Calculated properties

compound & space group & system & experimental value & theory & remark & result \\
\hline
TiV2Co6Sn3 & Immm & at 8 GPa & - & DFT-LDA & - & DOS within ~0.4 eV of E_F 1.137 states/eV per atom; spin polarization near the Fermi level 1.52 %; largest on-site spin moment 0.843 Bohr magnetons \\
BaMnGe & P4/nmm & -1% biaxial strain in the (100) plane & unstrained BaMnGe (P4/nmm): volume = 26.93 Å³/atom (diffraction) & r2SCAN+rVV10 & doubtful: this method may have relaxed the cell to another structure than the given one & mean atomic volume 30.6 Å³/atom \\
CdPbTeO6 & P312 & - & - & BEEF-vdW & - & K_0 90 GPa \\
GaBr2I & P6_3/mmc & (11-20) biaxial strain, ε = -0.5% & - & HSE06 hybrid DFT & - & calculated direct gap E_g,dir 2.051 eV \\
TiTaP & Pmmn & - & - & DFT (PBEsol) & - & mean atomic volume 15.4 Å³/atom \\
Al3Ge & Pm-3m & - & - & PET-OMAD-S (machine-learned potential) & - & mean atomic volume 16.5 Å³/atom \\
Co2Fe & C2/c & +1.2% strain applied along the [010] axis & - & DFT (PBEsol) & - & distance from Co to its farthest first-shell neighbor 2.531 Å; average Poisson strain -0.416 % \\
Ta4CuGa & I422 & - & - & DFT-LDA & - & mean atomic volume 15.6 Å³/atom \\
MgBe3C8 & Immm & - & - & r2SCAN+rVV10 & - & mean atomic volume 10.3 Å³/atom \\
HfNb2Se5Te & Cm & - & - & r2SCAN+rVV10 & - & DOS within ~0.2 eV of E_F 0.534 states/eV per atom \\
PbGeTe4 & I422 & +1% (001) biaxial strain, out-of-plane dimension fixed & - & MACE-MPA-0 (machine-learned potential) & - & softest optical mode frequency at q = 0 (negative if unstable) -102.3 cm^-1 \\
Be5CdTe6 & P31m & - & - & HSE06 hybrid DFT & - & calculated energy gap 2.79 eV \\
ScAuOSe & Cmme & - & - & DFT (PBEsol) & - & VRH shear modulus G 32.01 GPa; Hill Young's modulus E_H 86.91 GPa; polycrystalline Poisson's ratio ν (Hill average) 0.358; polycrystalline longitudinal sound velocity 4.150 km s⁻¹; v_t (polycrystal) 1.954 km s⁻¹; Debye temperature Θ_D from the average sound velocity 256.2 K \\
FeCu4S4 & I-42m & uniaxial [001] strain of +3%, laterally clamped & - & r2SCAN meta-GGA & - & mean nearest-neighbour (NN) spacing 2.307 Å; shortest S–X distance (X in the first shell) 2.299 Å; distance from S to its farthest first-shell neighbor 2.336 Å \\
Sc2SrSnO6 & R3 & - & - & SevenNet-0 (machine-learned potential) & - & C44 53.45 GPa; polycrystalline Poisson's ratio ν (Hill average) 0.316; polycrystalline longitudinal sound velocity 6.582 km s⁻¹; v_t (polycrystal) 3.417 km s⁻¹; Debye temperature Θ_D from the average sound velocity 480.3 K \\
La2GeMoO8 & I-4 & (001) biaxial strain, ε = +0.8% & - & r2SCAN meta-GGA & without LO-TO splitting & highest Γ-point phonon frequency 896 cm^-1 \\
V2FeW & P4/mmm & - & - & PBEsol+SOC & - & DOS within ~0.4 eV of E_F 0.938 states/eV per atom \\
KF2 & I4/mmm & - & - & PBEsol+D3 & doubtful: the average over energy may be far from the value at the Fermi level itself, and can even change the other way & DOS within ~0.4 eV of E_F 0.902 states/eV per atom \\
Sr2ZnO2ClBr & I4mm & - & - & MACE-MPA-0 (machine-learned potential) & - & softest optical mode frequency at q = 0 (negative if unstable) 69.12 cm^-1 \\
BSi2P & I-42d & +2.4% strain applied along the [100] axis & - & DFT-LDA & - & ΔE vs. the undeformed cell 5.058 meV per atom; stress along the uniaxial loading direction (positive for tension) 4.633 GPa \\
Ca4N2BrI & R-3m & - & - & DFT (PBEsol) & - & formation energy per atom -1.44 eV per atom \\
Ge3Sn3C2 & Pmm2 & - & - & HSE06 hybrid DFT & - & mean atomic volume 19.8 Å³/atom \\
FeCr2S4 & C2/m & pressure: 12 GPa & - & PBEsol+DMFT & - & max. long-lived d moment (PM state) 0.442 Bohr magnetons; largest instantaneous d-shell magnetic moment 1.971 Bohr magnetons; m*/m_band 1.462 \\
WMoRh2 & P4/mmm & - & - & r2SCAN meta-GGA & - & Debye temperature Θ_D from the average sound velocity 462.4 K \\